Formula & Space group & System & Functional & Remark & Result & experiment \\
\hline
ordered In$_{0.5}$Ga$_{0.5}$P & P3m1 & (11$\bar{2}$0) face, t$_{film}$ = 8.0 Å & DFT (PBEsol) & - & VBM depth below vacuum 5.43 eV & - \\
ordered Sn$_{0.5}$Ge$_{0.25}$Si$_{0.25}$ & R3m & (11$\bar{2}$0) face, H-terminated 4.3 Å slab & HSE06 hybrid DFT & - & calculated band gap 2.42 eV & - \\
Heusler MnNi$_{2}$Sb & Fm$\bar{3}$m & (110) face, t$_{film}$ = 8.4 Å & r2SCAN meta-GGA & - & electron work function 4.38 eV & - \\
NbVW$_{2}$ & P2/m & - & r2SCAN+SOC & - & average DOS within approximately ±0.4 eV of the Fermi level 0.765 states/eV per atom & - \\
AuCuSb$_{2}$ & P$\bar{3}$m1 & (10$\bar{1}$0) face, t$_{film}$ = 14.9 Å & PBE+D3(BJ) & - & average DOS within approximately ±0.2 eV of the Fermi level 0.346 states/eV per atom & - \\
ScInO$_{3}$ & R$\bar{3}$ & - & DFT (PBEsol) & - & lowest zone-center optical phonon frequency (negative if imaginary) 138.7 cm⁻¹ & - \\
CdI2-type HfS$_{2}$ & - & sheet, 1L & HSE06@PBE & - & calculated band gap 2.13 eV & bulk HfS2 (1T, CdI2-type, P-3m1): band gap = 1.99 eV (300 K, optical absorption) \\
TaWMo$_{4}$P$_{6}$ & Pmm2 & point defect V$_{P}$[0] (site 3 of 4), supercell size: 24 atoms & DFT (PBEsol) & - & mean outward NN displacement Δr around the defect 0.000 angstrom; maximum displacement of a host atom from its unrelaxed position 0.083 angstrom & - \\
Cd$_{3}$ZnTeSe$_{3}$ & R3m & - & RPBE & doubtful: it includes the strain energy of another functional's geometry & ΔH$_{f}$ -0.59 eV/atom & - \\
Sc$_{2}$Al & - & (11-20) film, around 7 angstroms thick, outermost scandium swapped out for magnesium & DFT (PBE) & - & electron work function 3.95 eV & - \\
Ga2Al3Sb5 & Cm & neutral Al vacancy (site 1 of 3), 30-atom cell & r2SCAN meta-GGA & - & mean outward NN displacement Δr around the defect -0.260 angstrom; maximum displacement of a host atom from its unrelaxed position 0.269 angstrom & - \\
TaVNb$_{2}$O$_{10}$ & P1 & - & PET-MAD-S 1.6+D3(BJ) (machine-learned potential) & - & compression modulus 131 GPa & - \\
B1 ScN & - & point defect V$_{Sc}$[0], 32-atom supercell, N-rich conditions & optB88-vdW & doubtful: it includes the strain energy of another functional's geometry & defect formation enthalpy ΔH$_{f}$ 4.64 eV & - \\
PbSn$_{3}$O$_{8}$ & Cmmm & (010) face, t$_{film}$ = 3.5 Å & revPBE+D3(BJ) & - & calculated band gap 0.00 eV & - \\
BaS2 & Cmmm & - & DFT (PBE) & - & lattice constant a 4.322 angstrom; b-axis length 10.03 angstrom; c-axis length 4.267 angstrom; density 3.618 g/cm^3; average nearest-neighbor distance 2.505 angstrom; minimum interatomic distance 2.147 angstrom & BaS2 (YbS2 type, C2/c): density = 3.84 g/cm³ (single crystal, X-ray density, X-ray diffraction) \\
GeS & R3m & (11$\bar{2}$0) face, t$_{film}$ = 7.5 Å & DFT (PBE) & - & CBM depth below vacuum 4.00 eV & GeS (Pnma): electron affinity = 4.11 eV (photoemission ionisation energy minus band gap) \\